Simulation summary

According to MACE-MPA-0 (machine-learned potential), Cr5 Si1 in P-3m1, no. 164 has a formation energy of -0.11 eV per atom.

According to vdW-DF-cx, C6H16I2N2Pd in C2/c, no. 15 (at a pressure of 1 GPa) has a theoretical smallest direct gap of 1.568 eV.

According to DFT (r2SCAN), O9 V4 in Pnma, no. 62 (ε_[010] = +0.5%, uniaxial) has a volume of 11.6 Å³ per atom. Experimentally, unstrained O9 V4 (Pnma) has a volume of 11.76 Å³/atom (diffraction).

At the r2SCAN+D3(BJ) level, C16H4Br4N4 in P-1, no. 2 (+1.2% equibiaxial strain in (100)) shows a volume of 13.7 Å³ per atom.

According to DFT (r2SCAN), CsNO2 (cesium nitrite) in P3121, no. 152 has a bulk modulus of 19 GPa.

According to DFT (r2SCAN), Ni2 Ru3 Si5 in R-3m, no. 166 has a density of states within about 0.2 eV of the Fermi level of 0.692 states/eV per atom.

According to MACE-MPA-0 (machine-learned potential), Al1 O4 Os1 in P21/c, no. 14 has a bulk modulus of 202 GPa.

At the SG4 level, Ba7Sb3N2 in I4/mmm (at 3 GPa) shows a volume of 31.6 Å³ per atom.

According to PET-OMat-S (machine-learned potential), Al2 Co1 Cr1 Pt2 Ti2 in Pmmm, no. 47 (remark: without LO-TO splitting) has a highest zone-center phonon frequency of 334 cm⁻¹.

At the EAM (force field) level, Ag5 Al4 in P63/mcm, no. 193 shows a volume of 17.7 Å³ per atom.

According to r2SCAN+rVV10, GeSe in P63mc has a formation energy of -0.01 eV per atom. Experiment gives GeSe (Pnma) a formation enthalpy of -50.3 kJ/mol (298.15 K, fluorine combustion calorimetry).

At the DFT-PBEsol level, Ag4Al3GaTe8 in Cm (-1.5% uniaxial strain along [001]) shows a density of states within about 0.4 eV of the Fermi level of 0.104 states/eV per atom, an energy relative to the unstrained cell of 1.010 meV/atom and a uniaxial stress, positive in tension of -0.698 GPa.

At the MACE-MPA-0 (machine-learned potential) level, Be2 Hg2 Se1 Te3 in P3m1, no. 156 shows a volume of 28.0 Å³ per atom.

According to optB88-vdW, SiO2 in P-3m1 has a shear modulus (Hill average) of 56.82 GPa, a Young's modulus (Hill average) of 144.2 GPa, an elastic constant C11 of 506.4 GPa, an elastic constant C12 of 117.2 GPa and an elastic constant C13 of 17.45 GPa. Measurements on SiO2 (amorphous) find a Young's modulus of 75 GPa (fibre). Measurements on SiO2 (amorphous, vitreous) find a shear modulus of 31.5 GPa.

At the mBEEF level, antiperovskite Sc3InN in Pm-3m (+0.5% uniaxial strain along [001]) shows a volume of 18.0 Å³ per atom. Measurements on unstrained Sc3InN (Pm-3m) find a volume of 17.60 Å³/atom (diffraction).

At the DFT-PBEsol level, Li5 P1 Se1 in P4/mmm, no. 123 (lattice fixed to that of Li5PS) shows a hole mass (harmonic mean over directions) of 0.441 m_e.

According to WC, Ga2 Se1 Te2 in Imm2, no. 44 has a hole mass (harmonic mean over directions) of 0.849 m_e.

At the rMS-RPBEl level, Hf1 Pt2 S8 V1 in P2/m, no. 10 (remark: doubtful: it includes the strain energy of another functional's geometry) shows a formation energy of -0.59 eV per atom.

According to SevenNet-l3i5 (machine-learned potential), In1 Pt1 U1 in P-62m, no. 189 (+4.5% equibiaxial strain in (10-10)) has an energy relative to the unstrained cell of 27.97 meV/atom and a mean in-plane stress, positive in tension of 4.315 GPa.

According to DFT (r2SCAN), anti-Ruddlesden–Popper Ca4As2O in I4/mmm has a theoretical band gap of 1.58 eV.

At the DFT (r2SCAN) level, La2 O6 Sb1 Sc1 in R3, no. 146 shows a formation energy of -3.13 eV per atom.

According to PET-OMat-S (machine-learned potential), Ga4 Pd3 Pt1 Sr2 in P-4m2, no. 115 (remark: without LO-TO splitting) has a highest zone-center phonon frequency of 194 cm⁻¹.

According to r2SCAN+D3(BJ), Mo1 Nb2 S6 Se2 W1 in P1, no. 1 (-3% (001) biaxial strain, out-of-plane dimension fixed) (remark: doubtful: the cells may differ in a second way, such as a distortion that only some of them made, so their differences needn't come from the stated change) has a density of states within about 0.4 eV of the Fermi level of 0.449 states/eV per atom and an energy relative to the unstrained cell of 18.75 meV/atom.

According to DFT-PBEsol, Al2 Hf1 N5 Ti2 in R-3m, no. 166 has a volume of 9.4 Å³ per atom.